Compound, Space group, Case, Functional, Calculated band gap [eV], lab value
boron nitride, P-6m2, "two-dimensional crystal, 1 layer thick", HSE, 5.65, "BN (P-6m2): optical gap = 5.83 eV (film, 1 layer, UV-vis absorption)"